DFT results

Formula & Space group & Theory & Result & expt. \\
\hline
Tl₂Po₅ & C2/m & r2SCAN+rVV10 & mean Bader basin volume (Tl) 32.7 Å³; mean Bader basin volume (Po) 39.1 Å³ & - \\
CH₃N₅OZn & Pbcm & r2SCAN+rVV10 & hole mass (along c) 2.1 m_e; hole mass (along a) 6.6 m_e; hole mass (along b) 28 m_e & - \\
CaCo₂As₂ & P4/nmm & r2SCAN & plasma frequency 2.94 eV; rms Fermi velocity 3.42 ×10⁵ m/s; resistivity times mean free path 22.4 ×10⁻¹⁶ Ω m²; lowest plasma frequency 1.88 eV; highest plasma frequency 3.35 eV; resistivity times mean free path along best axis 18.0 ×10⁻¹⁶ Ω m² & CaCo2As2 (I4/mmm): plasma energy = 3.22 eV (single crystal, in the basal plane, 300 K, ab-plane reflectance) \\
CrSnS3 & P21/m & HSE06 & computed band gap 0.15 eV & - \\
Cu₂CoGeSe₄ & I-42m & r2SCAN & electron effective mass 1.70 m_e & - \\
Sr3Pa2PuP6 & C2/m & r2SCAN+rVV10 & states at Fermi level with spin-orbit coupling 0.63 per eV per atom & - \\
RbAu(IO3)4 & C2 & r2SCAN & elastic constant (C11) 49.1 GPa; elastic constant (C12) 10.7 GPa; elastic constant (C13) 8.8 GPa; elastic constant (C22) 26.3 GPa; elastic constant (C23) 15.4 GPa; elastic constant (C33) 51.5 GPa & - \\
LaRhPd₂Ga₄ & R-3m & r2SCAN & bulk modulus 110 GPa & - \\
HfMn₂Pt₉ & P4/mmm & r2SCAN & computed band gap with spin-orbit coupling 0.00 eV & - \\
Ag₆Se₂ClF & R3 & r2SCAN & electron mass (in the ab plane) 0.47 m_e; electron mass (along c) 0.31 m_e & - \\
Ag₅Ga & C2/m & r2SCAN & unscreened plasma energy of free electrons 7.72 eV; least unscreened plasma energy over polarisations 7.48 eV; plasmonic quality −ε1/ε2 at 633 nm 2.0; sunlight absorbed by an opaque piece 18 %; daylight through a 10 nm film 36 %; width of hyperbolic range 0.00 eV & - \\
MgNi₇As₂ & I4/mmm & r2SCAN & elastic constant (C11) 218 GPa; elastic constant (C12) 122 GPa; elastic constant (C13) 141 GPa; elastic constant (C33) 207 GPa; elastic constant (C44) 80.8 GPa; elastic constant (C66) 73.4 GPa & - \\